First-principles data

Compound  Symmetry  Method  Result  experiment
CuAu$_{3}$F$_{9}$  No. 20  r²SCAN  hole effective mass along [010] 4.8 m_e; hole effective mass along the a axis 5.9 m_e; hole effective mass along c 6.0 m_e  -
yttrium orthovanadate  No. 63  r²SCAN  shear elastic modulus 36.2 GPa; elastic modulus 93.0 GPa; transverse contraction ratio 0.28; crystallographic density D$_{x}$ 3.78 g/cm3; bulk modulus 63.5 GPa; universal anisotropic index 1.3  YVO4 (I41/amd): Young's modulus = 133 GPa, Poisson's ratio = 0.33 (single crystal, Nd-doped), density = 4.23 g/cm³ (single crystal, 300 K), bulk modulus = 130 GPa (powder, high-pressure X-ray diffraction in nitrogen)
Sr2Pt4Zn3Sn  P-4m2  r²SCAN  density of states at the Fermi energy including spin-orbit interaction 0.34 per eV per atom  -
Sr3CaAu4  Im-3m  r²SCAN  reflectance at 450 nm 24 %; reflectance at 550 nm 42 %; reflectance at 633 nm 59 %; reflectance at 650 nm 60 %  -
Rh4GeAs3  Pm  r²SCAN  unscreened plasma energy of the conduction electrons 3.01 eV; smallest principal value of unscreened ħω_p 2.21 eV; first (lowest) plasmon energy 20.97 eV; α$_{s}$ (opaque sample) 49 %; luminous transmittance of a 10 nm thick film 21 %; spectral width of the indefinite-permittivity range 0.00 eV  -
K$_{3}$CmAs$_{2}$S$_{8}$  No. 15  r2SCAN+rVV10  minimum As–S interatomic distance 2.13 Å; shortest Cm–S bond length 2.82 Å; minimum K–S interatomic distance 3.12 Å  -
Zr$_{6}$FeSb$_{2}$  No. 189  r²SCAN  net magnetic moment μ 0.0 μB per atom  -
ScNi5As  P4/mmm  r²SCAN  mean Bader effective charge Q$_{B}$ of Sc 1.53 e; mean Bader effective charge Q$_{B}$ of Ni -0.26 e; mean Bader effective charge Q$_{B}$ of As -0.23 e  -
Y$_{2}$Ni$_{5}$Ga$_{4}$  No. 69  r²SCAN  atomic volume 16 Å³/atom  -
Ti$_{3}$Ag  No. 129  r²SCAN  formation energy per atom 0.0 eV atom⁻¹  -
Y$_{2}$GeS$_{5}$  No. 14  r²SCAN  elastic constant C$_{46}$ 0.0 GPa  -
Ba$_{2}$Pd$_{6}$GeBi  No. 12  r²SCAN  minimum Pd–Ge interatomic distance 2.47 Å; minimum Pd–Bi interatomic distance 2.73 Å; minimum Ba–Pd interatomic distance 3.24 Å  -
MgAu$_{2}$Al$_{3}$  No. 26  r²SCAN  g(E$_{F}$) 0.25 per eV per atom  -
zirconium phosphate sulfate  No. 9  r²SCAN  energy separation between the two highest valence bands 0.05 eV  -
Y$_{6}$Mg$_{23}$Te  No. 225  r²SCAN  bulk elastic modulus 45 GPa  -
KFeIrO6  C2  r2SCAN+U shifted to the HSE06 gap  n$_{∞}$ 2.56; ε$_{∞}$ 6.55; optical constant n at 589 nm 2.84; long-wavelength birefringence 0.617; refractive-index anisotropy at 589 nm 1.407; photon energy hν at the 1 per micron onset of direct absorption 1.77 eV  -